Simulation summary

crystal & space group & system & functional & calculated energy band gap [eV] & observed \\
\hline
SnGeAs2 & I-42d & - & HSE06 hybrid DFT & 0.00 & - \\
rhombohedral TaBiBa$_2$O$_6$ & - & at a pressure of 9 GPa & DFT (PBEsol) & 2.24 & TaBiBa2O6 (R-3): band gap = 3.2 eV (film, 40 nm, optical absorption) \\
Pd$_2$Ba$_2$SeS$_3$ & Ima2, No. 46 & - & HSE06 hybrid DFT & 1.51 & - \\
Hg$_2$CdZn$_2$Se$_2$Te$_3$ & P1, No. 1 & Cm ordered phase, 54% dissimilar pairs & r2SCAN meta-GGA & 0.52 & - \\
Al$_6$CuCo$_5$ & Cmmm, No. 65 & - & HISS & 0.00 & - \\
GaCo$_2$Ge & Fm$\bar{3}$m, No. 225 & cell parameters taken from Co$_2$AlGe & HSE06 hybrid DFT & 0.00 & - \\
Sc$_4$ZnAs$_4$S & R3m, No. 160 & - & TM & 1.28 & - \\
C32H30O8S2 & P-1 & at 0.5 GPa & v2-sregTM & 0.75 & - \\
Ni$_2$TaCd & P4/mmm, No. 123 & - & r2SCAN+rVV10 & 0.00 & - \\
CuZn2AlTe4 & C2 & - & HSE06 hybrid DFT & 2.03 & - \\
ScTa3O9 & Pnma & - & HSE06 hybrid DFT & 4.22 & - \\
TaBiSe$_4$ & Pnna, No. 52 & - & HSE06 hybrid DFT & 0.19 & - \\
Ga$_4$MoVTi & I$\bar{4}$m2, No. 119 & - & r2SCAN+SOC & 0.00 & - \\
SnZr$_5$N$_8$ & F$\bar{4}$3m, No. 216 & - & DFT (PBEsol) & 1.00 & - \\
Ba2Pt6Si & C2/m & - & HSE06 hybrid DFT & 0.00 & - \\
Cu$_2$GeSSe$_2$ & Cmc2$_1$, No. 36 & +1.12% [100]/[010] shear strain & TASK & 0.66 & - \\
Ga$_2$In$_2$P$_3$As & Pm, No. 6 & - & HSE06 hybrid DFT & 0.91 & - \\
Zr$_2$LaNaO$_6$ & P4/mmm, No. 123 & cell parameters taken from NaLaPb$_2$O$_6$ & DFT (PBEsol) & 2.97 & - \\
In$_2$AuNi$_3$ & P6/mmm, No. 191 & (0001) in-plane biaxial strain of -1.6% & DFT (PBEsol) & 0.00 & - \\
Ta$_2$Se$_3$ & P2$_1$/m, No. 11 & (100) biaxial strain, ε$_∥$ = +1.5%, ε$_⊥$ = 0 & r2SCAN meta-GGA & 0.00 & - \\
Mn$_4$WNb & P$\bar{3}$m1, No. 164 & (0001) in-plane biaxial strain of +3% & HSE06 hybrid DFT & 0.00 & - \\
Zn5Te2SSe2 & P1 & P1 order with 50% unlike pairs & HSE06 hybrid DFT & 2.21 & - \\
B2 RuGa & Pm-3m & -1.5% biaxial strain in the (001) plane & r2SCAN meta-GGA & 0.00 & - \\
C4H6N4O3Se2 & P-1 & -2.4% biaxial strain in the (100) plane & HISS & 4.66 & - \\